Calculated properties

vdW-DF-cx predicts that YSc4N5 (space group R-3m) (remark: doubtful: it includes the strain energy of another functional's geometry) has a ΔE$_f$ of -2.32 eV/atom.

PBE+D3(BJ) predicts that GaAs has a Hill shear modulus of 41.32 GPa, a polycrystalline Young's modulus (Hill) of 103.4 GPa, a c$_{11}$ of 107.2 GPa, a c$_{12}$ of 50.44 GPa and a c$_{44}$ of 53.16 GPa. Experiment gives GaAs (F-43m) a shear modulus of 46.6 GPa, a Young's modulus of 117 GPa, a C11 of 118.8 GPa (zinc blende), a C12 of 54 GPa and a C44 of 59.5 GPa (298 K).

PBE0@PBE gives a sheet of WMoS$_3$Se (+0.8% uniaxial strain in its plane, at right angles to a shortest lattice vector) a computed minimum direct band gap of 2.823 eV.

GFN1-xTB (tight binding) predicts that SiGe (space group P$\bar{6}$m2, #187) (+2% uniaxial strain along [11-20]) has a strain energy per atom of 3.035 meV atom⁻¹ and a uniaxial stress (+ tensile, − compressive) of 2.056 GPa.

PBE gives NiAl (space group P2$_1$3, #198) (on the lattice of PtAl) a N(E) within ~0.2 eV of E$_F$ of 0.378 states/eV per atom.

PBEsol predicts that NaMo$_3$O$_9$ (space group P6/mmm, #191) has a V/N of 13.8 A^3/atom.

HSE06 predicts that a sheet of TiSiTe has a computed band gap E$_g$ of 0.00 eV.

PBE predicts that a sheet of Ga2SeTe2 has a N(E) within ~0.2 eV of E$_F$ of 0.417 states/eV per atom.

PET-MAD-S 1.6 (machine-learned potential) gives Y$_2$ScAlN$_4$ (space group R3m, #160) (+3% shear strain between [1-100] and [11-20]) a strain energy per atom of 3.138 meV atom⁻¹ and a τ$_{shear}$ of 2.801 GPa.

MACE-MPA-0 (machine-learned potential) predicts that B2 FeRh (space group Pm-3m) has a V/N of 13.7 A^3/atom. Experiment gives it a volume of 13.41 Å³/atom (diffraction).

PBE predicts that RbNbF$_3$ (space group Pm$\bar{3}$m, #221) (remark: doubtful: a missing or small moment may come from starting with too little spin, or none) has a density of 4.733 g/cm^3, an average nearest-neighbour interatomic distance of 2.358 angstrom, a lattice parameter a of 4.355 angstrom and a ⟨d⟩ from the Nb site to its 6 NNs of 2.177 angstrom.

WC predicts that 1T'-MoTe$_2$ has a N(E) within ~0.4 eV of E$_F$ of 0.365 states/eV per atom.

LDA predicts that wurtzite AlP (+1% uniaxial strain along [11-20]) has a V/N of 20.1 A^3/atom.

PBEsol predicts that Cd$_2$Zn$_3$S$_3$Se$_2$ (space group R3m, #160) (on the lattice of Mg2Zn3S3Se2) has an average nearest-neighbour interatomic distance of 2.373 angstrom and a ⟨d⟩ from the Cd site to its 4 NNs of 2.523 angstrom.

PET-OMat-S (machine-learned potential) predicts that PtCo$_3$GeSi$_3$ (space group R3, #146) has a V/N of 12.2 A^3/atom.

vdW-DF-C09 predicts that Hg$_2$SeTe (space group P3m1, #156) has a lowest Γ-point phonon frequency excluding acoustic modes (imaginary reported as negative) of 24.65 cm^-1.